Calculated properties

With PBE, we obtain for the monoclinic YNbO4(001) surface in P2/c, no. 13 (8.0 Å film) an E_vac − E_VBM of 7.19 eV.
With r2SCAN, we obtain for Pd substituting for Cu in CaCuP in P63/mmc (1 in 8) (remark: doubtful: the average over energy may be far from the value at the Fermi level itself, and can even change the other way) an average DOS within approximately ±0.4 eV of the Fermi level of 0.118 states/eV per atom.
With PBEsol, we obtain for the hexagonal TiRh(11-20) surface in P-6m2, no. 187 (5.7 Å film) a work function φ of 4.02 eV.
Calculations on the tetragonal LaTaO4(100) surface in I-4m2, no. 119 (4.0 Å film) with HSE06@PBE yield a calculated energy gap of 5.78 eV.
With PBEsol, we obtain for the orthorhombic CaPtGa(010) surface in Pnma, no. 62 (4.4 Å film) a work function φ of 2.77 eV.
With PBEsol, we obtain for a (11-20) film of Bi (about 9 Å thick, with Ge for the outermost Bi) an average DOS within approximately ±0.2 eV of the Fermi level of 0.390 states/eV per atom.
Calculations on the hexagonal Ag3Cd(0001) surface in P6_3/mmc, no. 194 (9.5 Å film) with PBE (remark: doubtful: it includes the strain energy of another functional's geometry) yield a specific surface energy of 0.65 J/m^2.
Calculations on the orthorhombic WTiO4(100) surface in Imm2, no. 44 (6.0 Å film) with PBE (remark: doubtful) yield a work function φ of 3.84 eV.
With PBE, we obtain for the monoclinic GaNbSi2(001) surface in P2_1, no. 4 (5.0 Å film) a work function φ of 4.78 eV.
Calculations on V_S^0 in rhombohedral CdZnSSe in R3m, no. 160 (28-atom cell) with PBEsol yield an average outward breathing displacement of the defect's nearest neighbours of -0.301 angstrom and a largest displacement of a host atom of 0.585 angstrom.
Calculations on the trigonal SbPbAsO6(11-20) surface in P312, no. 149 (5.2 Å film) with HSE06@PBE yield a conduction band minimum below the vacuum level of 3.16 eV.
Calculations on hexagonal Na6ZnSe4 in P6_3mc, no. 186 with PET-OMat-S (machine-learned potential) yield a formation enthalpy of -1.02 eV atom⁻¹.
With HSE06@PBE, we obtain for the orthorhombic SrZnO2(001) surface in Pnma, no. 62 (16.9 Å film) a calculated E_g (direct) of 3.720 eV. In experiments on SrZnO2 (Pnma), the band gap is 3.95 eV (nanostructure, optical absorption edge).
With SevenNet-l3i5 (machine-learned potential), we obtain for Ti substituting for V in LuVS4 in I41/amd (1 in 6) a substitution energy of -1.04 eV.
With PET-OMat-S (machine-learned potential), we obtain for monoclinic TaZrTe3S in Pm, no. 6 (remark: doubtful: it includes the strain energy of another functional's geometry) a formation enthalpy of -0.74 eV atom⁻¹.
With r2SCAN0, we obtain for the trigonal YAlInN3(11-20) surface in P3m1, no. 156 (4.8 Å film) an E_vac − E_VBM of 4.60 eV.
With r2SCAN, we obtain for trigonal SrGe2 a unit cell dimension a of 4.131 angstrom, a cell parameter along the c axis of 5.146 angstrom, a ρ_calc of 5.085 g/cc, a mean nearest-neighbour distance of 2.774 angstrom and a minimum nearest-neighbour distance of 2.577 angstrom. Experimentally, SrGe2 (P-3m1) has a = 4.104, c = 5.165 Å (diffraction).
Calculations on the rutile VO2(100) surface in P4_2/mnm, no. 136 (9.1 Å film) with PBEsol yield a specific surface energy of 0.70 J/m^2.
With PBEsol, we obtain for a neutral O vacancy (next to 1 La, 2 Lu and 1 Y) in La2LuYO6 in Pm (30-atom cell, from the pure elements) an E_f of 6.50 eV.
Calculations on orthorhombic Mo3VS8 in Pmm2, no. 25 with GFN1-xTB (tight binding) (remark: doubtful: it relaxed to a cell whose proportions differ from the given one's by over 8%) yield an average DOS within approximately ±0.4 eV of the Fermi level of 0.460 states/eV per atom, a G_VRH of 19.45 GPa, a VRH-averaged elastic modulus E of 51.45 GPa, a highest Γ-point phonon frequency of the simulation cell of 407.8 cm-1 and a VRH Poisson's ratio of 0.322.
Calculations on the (10-10) surface of SnSi5C6 in P31m (4.8 Å film) with LDA yield an E_vac − E_VBM of 5.37 eV.
With rigid-ion Morse (force field), we obtain for monoclinic ordered Sn0.5Ge0.5O2 in P2, no. 3 a volume of 18.5 Å3/atom.
With rev-vdW-DF2, we obtain for an ultrathin sheet of monoclinic ordered SnSe0.5Te0.5 in C2/m, no. 12 (1 layer) an E_vac − E_VBM of 4.33 eV.
With PBE, we obtain for the CuPt-ordered In0.5Ga0.5Sb(11-20) surface (6.7 Å film) an E_vac − E_VBM of 4.45 eV.